Computed values

r2SCAN+U run on Fe2RhBO6 (space group Pnma) finished: cell volume per atom = 9.7 Å³/atom
r2SCAN+rVV10 run on Si2O3Cl2 (space group I213) finished: cell volume per atom = 21.9 Å³/atom; vs measured: Si2O3Cl2 (R-3): volume = 20.34 Å³/atom (291 K, diffraction)
DFT-r2SCAN run on Ni3Al2Si3 (space group R3m) finished: cell volume per atom = 12.9 Å³/atom
r2SCANh run on Mg11RuW12O48 (space group P2), spin-restricted finished: cell volume per atom = 10.8 Å³/atom